Computed values

Formula  Space group  System  Theory  Remark  Result  measured
NaBaZrBiO6  P42/mmc  -  r²SCAN  doubtful  direction-averaged hole mass m_h (harmonic mean) 1.974 m_e  -
LiNaO2  P4/mmm  -  SevenNet-0 (machine-learned potential)  -  formation enthalpy -0.77 eV atom⁻¹  -
39R-silicon carbide  -  (0001) in-plane biaxial strain of +4.5%  PET-OMAD-S (machine-learned potential)  -  volume per atom 11.2 Å^3/atom  unstrained SiC (P3m1): volume = 10.33 Å³/atom (diffraction)
orthorhombic CdCa3O4  Cmmm, #65  -  GGA-PBEsol  -  lowest zone-center optical phonon frequency (negative if imaginary) 108.1 cm-1; average electronic part of the relative permittivity 4.290; n_∞ (orientational average) 2.071  -
tetragonal PbGe3  P-4m2, #115  keeping the SnGe3 lattice  DFT-LDA  doubtful  density of states within about 0.2 eV of the Fermi energy 0.107 states/eV per atom  -
cubic HgMoTa2  Fm-3m, #225  under 4 GPa  GGA-PBEsol  doubtful  density of states at the Fermi energy 0.255 states/eV per atom; ⟨v_F⟩ 2.422 10⁵ m/s  -
alpha-PbO2-type SnO2  Pbcn  -  PET-MAD-S 1.6 (machine-learned potential)  -  E − E_rutile 14.97 meV/atom  -
zinc selenide  -  (001) in-plane biaxial strain of +2.4%  rev-vdW-DF2  -  direction-averaged hole mass m_h (harmonic mean) 0.200 m_e  unstrained ZnSe (zincblende, F-43m): hole mass = 0.6 m_e